* NbSnS4, sheet: DFT-LDA work function φ 5.9 eV
* LaRe3Si2 (P6/mmm, no. 191): PET-OMAD-S (machine-learned potential) V/N 17 Å³ per atom
* Hf2GeSiTe2 (P-4m2), +1% biaxial strain in the (001) plane: r²SCAN (remark: doubtful: it relaxed to a cell whose proportions differ from the given one's by over 8%) V/N 23 Å³ per atom
* TiGe2N4 (R3m, no. 160), on the lattice of SnGe2N4: GGA-PBE mean nearest-neighbor separation 1.990 Å, mean distance between the Ti site and its first-shell neighbors 2.054 Å
* MnPtTe2 (Pmma, no. 51): r²SCAN (remark: doubtful: it relaxed to a cell whose proportions differ from the given one's by over 8%) V/N 23 Å³ per atom
* beta-quartz silicon dioxide, +3% biaxial strain in the (0001) plane, other dimensions held: non-SCC DFTB (tight binding) strain energy 21.66 meV atom⁻¹, mean in-plane stress σ∥ (positive = tensile) 8.527 GPa
* InCuO (Cmme), at 15 GPa: GGA-PBEsol V/N 13 Å³ per atom
* Ba3ZnP2O (P4/mmm, no. 123): GGA-PBE formation energy per atom -1.2 eV/atom
* Cu2ZnSnS4 (I-4), +1.6% uniaxial strain along [001]: GGA-PBE strain energy 0.776 meV atom⁻¹, σ (uniaxial, tension positive) 0.810 GPa
* ordered InTe0.5Se0.5, 2D form: GGA-PBE lowest zone-center optical phonon frequency (negative if imaginary) 34.52 cm-1
* L12 Fe3Pt: r²SCAN net magnetization 2.3 μB per atom; vs experiment: saturation moment per atom 2.15 μB
* ZnSnS2 (Pm, no. 6): GGA-PBEsol incompressibility 45 GPa
* SnWS3Se (P3m1, no. 156): vdW-DF formation energy per atom -0.5 eV/atom
* VMoS3Se (P3m1), on the lattice of NbMoS3Se: r2SCAN+rVV10 electronic DOS in a window of about ±0.2 eV centered on the Fermi energy 0.093 states/eV per atom, spin polarization around the Fermi energy -45.87 %, maximum site-projected spin moment 1.041 Bohr magnetons
* MgCuW2O8 (P2): GGA-PBEsol avg. NN distance at the Cu site (6 neighbors) 2.065 Å
* ZrSn4S8Se2 (P3m1, no. 156), +1.5% biaxial strain in the (0001) plane, other dimensions held: r2SCAN+rVV10 CBM effective mass 0.61 m₀
* ordered Sn0.1Si0.9 (I-4, no. 82), on the lattice of GeSi9: GGA-PBEsol calculated E_gap 0.4 eV
* ordered CdS0.5Se0.5 (P-4m2, no. 115), -1.2% biaxial strain in the (001) plane: HSE06@PBE calculated minimum direct band gap 1.505 eV
* BaPbSn2O6 (P4/mmm): GGA-PBEsol V/N 14 Å³ per atom
* AgSbOTe (P3m1, no. 156), at 4 GPa: PBE+D3(BJ) relative volume change -7.166 %
* Zr2TiTaSi8 (P2, no. 3): GGA-PBEsol V/N 15 Å³ per atom
* nickel disilicide (I4/mcm, no. 140), +0.8% biaxial strain in the (001) plane: DFT-LDA V/N 12 Å³ per atom; vs experiment: unstrained NiSi2 (Fm-3m): volume 13.17 Å³/atom (diffraction)
* ordered InSb0.5As0.5 (Cm, no. 8), Cm order: PBE+D4 V/N 32 Å³ per atom
* zinc-blende Si0.5Ge0.5: MS2 (remark: without LO-TO splitting) maximum zone-center phonon frequency (no LO-TO splitting) 429 cm-1; vs experiment: Si0.5Ge0.5 (diamond-type random alloy, Fd-3m): highest zone-centre phonon 490 cm⁻¹ (film, 300 K, Raman scattering)
* ordered W0.25Mo0.75Te2 (Pmm2, no. 25): optB88-vdW (remark: doubtful: it includes the strain energy of another functional's geometry) formation energy per atom -0.2 eV/atom
* ordered NbSe0.5Te1.5, 2D form: r²SCAN (remark: doubtful: it includes the strain energy of another functional's geometry) formation energy per atom -0.6 eV/atom
* Sr2SnPbO6 (P4/mmm, no. 123), at 6 GPa: GGA-PBE relative volume change -4.313 %
* Ge11Si (P3m1): MACE-MPA-0 (machine-learned potential) incompressibility 75 GPa
* ordered LiTa0.5Nb0.5O3 (Pmm2, no. 25): MACE-MPA-0 (machine-learned potential) G_VRH 53.16 GPa, modulus of elasticity (Hill average) 135.6 GPa, polycrystalline Poisson's ratio ν (Hill average) 0.276, vL (polycrystal) 5.916 km/s, polycrystalline transverse sound velocity 3.293 km/s, θD from the mean sound velocity 464.3 K
* HgMnSeTe (P3m1): MACE-MPA-0 (machine-learned potential) V/N 32 Å³ per atom
* frohbergite (iron ditelluride), -1% uniaxial strain along [010]: GGA-PBE lowest zone-center optical phonon frequency (negative if imaginary) 111.3 cm-1
* AgBeAs (P63/mmc, no. 194): PET-MAD-S 1.6 (machine-learned potential) formation energy per atom 0.1 eV/atom